{"formula": "Ge2N2O", "sg": "Cmc21", "case": "(010) surface, 11.7 Å film", "xc": "PBE", "calculated min. direct gap [eV]": 1.739}
{"formula": "Mg3 S1 Se2 (10-10) surface", "sg": "P-3m1", "case": "9.8 Å film", "xc": "LDA", "calculated min. direct gap [eV]": 0.453}
{"formula": "Li1 Na1 S2", "sg": "C2/m", "xc": "LDA", "calculated min. direct gap [eV]": 1.555}
{"formula": "NaLi5P2", "sg": "P3m1", "xc": "HSE06", "calculated min. direct gap [eV]": 2.416}
{"formula": "rock-salt MgO (001) surface", "case": "17.0 Å film", "lab value": "bulk MgO (rock-salt, Fm-3m): band gap 7.8 eV (approximate)", "xc": "r2SCAN", "calculated min. direct gap [eV]": 4.262}
{"formula": "B1 N1", "sg": "Fmm2", "lab value": "B1 N1 (hexagonal (layered), P63/mmc): smallest direct gap 6.42 eV (film, 300 K, photocurrent excitation spectroscopy)", "xc": "HSE06@PBE", "calculated min. direct gap [eV]": 5.918}
{"formula": "zinc-blende GaN", "sg": "F-43m", "lab value": "band gap 3.3 eV (zincblende, low temperature)", "xc": "PBE0@PBE", "calculated min. direct gap [eV]": 3.365}
{"formula": "Ga1 In1 Se2", "sg": "P3m1", "case": "2D sheet, 1 layer", "xc": "PBEsol+D3", "calculated min. direct gap [eV]": 1.589}
{"formula": "CdI2-type SnSe₂", "lab value": "smallest direct gap 1.62 eV (CdI2 type (C6), direct transition, optical absorption)", "xc": "HSE06@PBE", "calculated min. direct gap [eV]": 1.812}
{"formula": "NaCl-type CaTe (110) surface", "case": "11.1 Å film", "xc": "HSE06", "calculated min. direct gap [eV]": 2.089}
{"formula": "Ga4AlAs5", "sg": "Imm2", "case": "(100) surface, 8.1 Å film", "lab value": "Al0.2Ga0.8As (alloy, F-43m): band gap 1.76 eV (film, low temperature, -400 mV bias, photocurrent onset)", "xc": "HSE06@PBE", "calculated min. direct gap [eV]": 1.636}
{"formula": "Hf1 O4 Zr1 (100) surface", "sg": "I-4m2", "case": "8.0 Å film", "xc": "HSE06", "calculated min. direct gap [eV]": 5.898}
{"formula": "Bi2SeTe2", "sg": "R3m", "case": "sheet, 3 layers", "lab value": "bulk Bi2SeTe2 (R-3m): band gap 0.29 eV (maximum of Bi2Te3-Bi2Se3 alloy series, near this composition)", "xc": "HSE06@PBE", "calculated min. direct gap [eV]": 0.606}
{"formula": "orthorhombic Sb2Se3", "sg": "Pnma", "case": "sheet, 2 layers", "lab value": "bulk Sb2Se3 (orthorhombic, Pnma): smallest direct gap 1.17 eV (298 K)", "xc": "HSE06@PBE", "calculated min. direct gap [eV]": 1.381}
{"formula": "Cd2 S2 Se1 Zn1", "sg": "Imm2", "xc": "PBEsol", "calculated min. direct gap [eV]": 1.032}
{"formula": "O5 Ta1 V1 (010) surface", "sg": "P2₁/m", "case": "3.7 Å film", "xc": "PBE", "calculated min. direct gap [eV]": 1.966}